DFT results

Q: What does PBEsol give for SnHfO2S in P4/mmm (6 GPa)?
A: The electron effective mass m* is 0.10 m_e.

Task: estimate the PBEsol result for TaMnFe in Amm2 (-2% uniaxial deformation along [100]).
Answer: longest Mn–neighbour distance in the first coordination sphere 2.452 Å and average strain perpendicular to the loading direction 0.596 %

Task: estimate the rev-vdW-DF2 result for an atomically thin sheet of GeSb2Se4 (isotropic in-plane strain of +0.75%).
Answer: strain energy 0.753 meV atom⁻¹ and average in-plane stress (tensile positive) 0.761 N/m

Task: estimate the revTPSS result for VO2 in I4_1/amd.
Answer: electronic density of states near the Fermi level (within about 0.2 eV) 0.488 states/eV per atom, spin polarisation in the vicinity of the Fermi level 99.81 % and maximum atom-resolved spin moment 1.086 μ_B

Task: estimate the SevenNet-l3i5 (machine-learned potential) result for WMoO6 in Cmcm.
Answer: volume per atom 14.6 Å³ per atom

Task: estimate the PET-OMat-S (machine-learned potential) result for RhCuAl4 in I422 (remark: without LO-TO splitting).
Answer: highest phonon wavenumber at q = 0 (without LO–TO splitting) 339 cm⁻¹

Task: estimate the PBE result for LiNbO2 in P63/mmc.
Answer: a-axis length 2.919 Å, unit-cell parameter c 10.52 Å, crystallographic density Dx 5.640 g cm⁻³, average nearest-neighbor distance 2.134 Å, d_min(O–first shell) 2.129 Å and longest O–neighbour distance in the first coordination sphere 2.146 Å
Measurements on it find a = 2.921, c = 10.459 Å (diffraction).

Task: estimate the PBEsol result for Ga2AsCl in Pmn21 (-2% biaxial strain in the (001) plane).
Answer: volume per atom 25.5 Å³ per atom